crystal & space group & system & theory & remark & computed E_gap [eV] & measured \\
\hline
tetragonal PtPd2Tl & P4/mmm & - & WC & - & 0.00 & - \\
Zr4S5Se2Te & P3m1 & at 2 GPa & HSE06+D3(BJ) & - & 0.00 & - \\
rhombohedral IrCoNi2Si8 & R-3m & at 6 GPa & HSE03 & - & 0.00 & - \\
tetragonal BeHg4Se5 & I-4 & +1.6% biaxial strain in the (100) plane, other dimensions held & PBEsol & - & 0.00 & - \\
trigonal NaFeAlH6 & P312 & +1.5% biaxial strain in the (0001) plane, other dimensions held & B3LYP & - & 3.45 & - \\
orthorhombic Al4ZrGeO10 & Amm2 & - & HSE06 & - & 5.85 & - \\
trigonal GeSi2 & P-3m1 & - & PBEsol & doubtful: the gap is so narrow that the bands may be crossed or inverted & 0.08 & - \\
orthorhombic InB3N3P & Imm2 & - & GFN1-xTB (tight binding) & doubtful: it relaxed to a cell whose proportions differ from the given one's by over 8% & 0.00 & - \\
Cs3H2F & I4/mmm & - & GW (G₀W₀@PBEsol) & - & 4.75 & - \\
cubic ordered YAs0.75P0.25 & Pm-3m & on the lattice of Pu4As3P & HSE06 & - & 0.00 & - \\
Ca3MgZn2N2As2 & Pm & - & DD-r2SCANH & - & 1.31 & - \\
triclinic Ag4TeSeS6 & P1 & - & HSE12 & - & 2.59 & - \\
Mg6CdAl & P4/mmm & - & OFR2 & - & 0.00 & - \\
Ag3AsO4 & C2/c & - & HSE06 & - & 1.27 & Ag3AsO4 (P-43n): band gap = 1.55 eV (powder, diffuse reflectance) \\
orthorhombic CuC2N3 & Cmcm & +1% uniaxial strain along [001] & PBEsol+D3(BJ) & - & 2.51 & - \\
orthorhombic V2Cr2Al5 & Immm & +2% biaxial strain in the (001) plane, other dimensions held & optPBE-vdW & - & 0.00 & - \\
trigonal PbSi5Ge6 & P3m1 & at 1.5 GPa & HSE06 & - & 0.00 & - \\
orthorhombic SrNdPd2As2 & Imm2 & - & PBEsol & - & 0.00 & - \\
orthorhombic NaLa2O3H & Immm & - & r2SCAN+rVV10 & - & 2.77 & - \\
monoclinic Y2ScAlN4 & C2/m & - & HSE06 & - & 1.28 & - \\
trigonal Al4NPAs2 & P3m1 & on the lattice of Ga4NPAs2 & MS-PBEl & doubtful: the gap is so narrow that the bands may be crossed or inverted & 0.08 & - \\
cubic Ba4SO3 & P-43m & - & B1WC & - & 3.57 & - \\
tetragonal CrRhPtPd & P4mm & +3% biaxial strain in the (100) plane, other dimensions held & HSE06 & - & 0.00 & - \\
Ba2SnBi2 & Cmc21 & - & LDA & - & 0.00 & - \\